Computed values

MnBi in P63/mmc, -0.75% biaxial strain in the (11-20) plane by revTPSS => net spin moment 1.7 Bohr magnetons per atom; vs experiment: MnBi (P63/mmc): net moment = 2.05 μB/atom (at 5 K, by magnetometry, on a single crystal)